Computed values

| compound | symmetry | case | method | remark | result | experiment |
|---|---|---|---|---|---|---|
| ZrNbN₂ | P6̄m2 | -3% biaxial strain in the (0001) plane | PBE | - | mean density of states in a window of roughly ±0.2 eV centred on EF 0.319 states/eV per atom; ⟨vF⟩ 4.466 10⁵ m/s; total energy per atom referenced to zero strain 41.28 meV per atom; mean in-plane normal stress in the tension-positive convention -20.49 GPa | - |
| LaBiRu₂O₆ | R3 | - | revTPSS | - | magnetization M 0.20 μB per atom | - |
| Li2PdH2 | I4/mmm | - | PBEsol | - | average volume per atom 9.5 Å³/atom | - |
| Ba₂AlNbO₆ | P4/mmm | - | PBE | doubtful | directional harmonic mean hole mass ⟨1/mh*⟩⁻¹ 1.496 m_e | - |
| YGa₃N₄ | Cmmm | - | r2SCAN | - | enthalpy of formation -0.51 eV atom⁻¹ | - |
| Tl₂SiSe₃ | P1̄ | - | PET-OMAD-S (machine-learned potential) | - | enthalpy of formation -0.43 eV atom⁻¹ | - |
| Li₇BiO₆ | R3 | - | r2SCAN+SOC | - | calculated electronic band gap 2.70 eV | - |
| YMnO₃ | R3̄c | on the lattice of LaMnO3 | PBE | - | calculated electronic band gap 0.00 eV | unstrained YMnO3 (P63cm): optical gap = 1.35 eV (powder, absorption edge) |
| CoPd | P6̄m2 | - | PW91 | - | mean density of states in a window of roughly ±0.2 eV centred on EF 1.109 states/eV per atom; ⟨vF⟩ 3.156 10⁵ m/s; spin polarization near the Fermi level -75.54 %; highest spin magnetic moment among all atomic sites 1.917 μ_B | CoPd (phase not stated): ordered moment = 2 μB (for Co, neutron diffraction) |
| HfTi₃O₈ | P2/m | - | SCAN | - | calculated electronic band gap 2.31 eV | - |
| HgZnS₂ | Cm | - | PBEsol | - | directional harmonic mean hole mass ⟨1/mh*⟩⁻¹ 0.204 m_e | - |
| Ba2FeMoSe6 | I4/m | - | AM05 | doubtful: the average over energy may be far from the value at the Fermi level itself, and can even change the other way | mean density of states in a window of roughly ±0.2 eV centred on EF 0.533 states/eV per atom | - |
| CaPbTi₂O₆ | Pmm2 | - | PBEsol | - | enthalpy of formation -2.83 eV atom⁻¹ | - |
| Ga2TeSe | - | sheet, +3% uniaxial strain along a shortest lattice vector | r2SCAN | doubtful | electron affinity (EA) 4.23 eV | - |
| β-tin Ge | I41/amd | - | GFN1-xTB (tight binding) | - | average volume per atom 19.2 Å³/atom | Ge (Fd-3m): volume = 22.63 Å³/atom (298 K, diffraction) |
| MnSiN₂ | Pna2₁ | -0.5% biaxial strain in the (010) plane | r2SCAN | - | a-axis lattice constant 5.210 Å; unit-cell parameter b 6.479 Å; lattice constant c 5.050 Å; theoretical density 4.327 g/cm3; average distance from each atom to its closest neighbor 1.826 Å; distance from nitrogen to the closest atom in its first coordination shell 1.733 Å | MnSiN2 (Pna21): a = 5.271, b = 6.521, c = 5.071 Å (diffraction, on the paper's own axes); unstrained MnSiN2 (β-NaFeO2 type, Pna21): density = 4.22 g/cm³ (directly measured, not X-ray) |